Computed values

At the DFT-r2SCAN level, IrV2O6 [P21/c] shows a volume of 10.1 Å³ per atom. According to r2SCAN+rVV10, PbAl9P9Te2S36 [P1] has a volume of 25.1 Å³ per atom. According to r2SCAN+rVV10, Ag2Sc4O7 [P63/mmc] has a volume of 13.3 Å³ per atom. According to r2SCAN+rVV10, Ga2SnTe [I-42d] has a volume of 29.5 Å³ per atom. At the DFT-r2SCAN level, IrSiP [Pmn21] shows a volume of 15.2 Å³ per atom. At the r2SCAN+rVV10 level, KHf2SbS6 [C2/m] shows a volume of 27.7 Å³ per atom. According to r2SCAN+rVV10, Cs2Cd3Te4 [Ibam] has a volume of 37.9 Å³ per atom. As measured, Cs2Cd3Te4 (Ibam) has a volume of 37.08 Å³/atom (diffraction). According to r2SCAN+U+rVV10, YCuO3 [Pnma] has a volume of 11.2 Å³ per atom. According to DFT-r2SCAN, BeIr2Se4 [Fd-3m] has a volume of 19.2 Å³ per atom. According to rVV10, In2MoS2 [P63/mmc] has a volume of 22.9 Å³ per atom. At the DFT-r2SCAN level, PdPtCd2 [P4/mmm] shows a volume of 16.9 Å³ per atom. At the DFT-PBEsol level, TaAlSi [Cmcm] shows a volume of 15.2 Å³ per atom. According to DFT-r2SCAN, CsRb3Ir4Ta4O24 [Pmm2] has a volume of 15.2 Å³ per atom. At the DFT-r2SCAN level, Sr4BiO7 [P21] shows a volume of 16.2 Å³ per atom. According to r2SCAN+rVV10, InS [P63/mmc] has a volume of 26.3 Å³ per atom. Experimentally, InS (Pnnm) has a volume of 23.29 Å³/atom (diffraction). According to DFT-HSE06, Cs2Hg2ZnSnSb4 [Pmn21] has a volume of 33.9 Å³ per atom. At the r2SCAN+rVV10 level, Mg4Cd3ZnTe8 [P-4] shows a volume of 33.1 Å³ per atom. At the r2SCAN+U level, CuBe3AlO5 [R3m] shows a volume of 8.0 Å³ per atom. According to r2SCAN0, Ba2Sr(BO3)2 [C2/c] has a volume of 15.2 Å³ per atom. At the DFT-r2SCAN level, TiVCo2Sb2 [I-42d] shows a volume of 16.6 Å³ per atom. At the rev-vdW-DF2 level, AcI2 [I4/mmm] shows a volume of 38.0 Å³ per atom. At the DFT-r2SCAN level, Al2Si [Immm] shows a volume of 15.1 Å³ per atom. According to DFT-r2SCAN, BaAu2O4 [I41/a] has a volume of 15.4 Å³ per atom. In the lab, it shows a volume of 15.14 Å³/atom (diffraction). At the DFT-r2SCAN level, CrTiN2 [Cmcm] shows a volume of 9.9 Å³ per atom.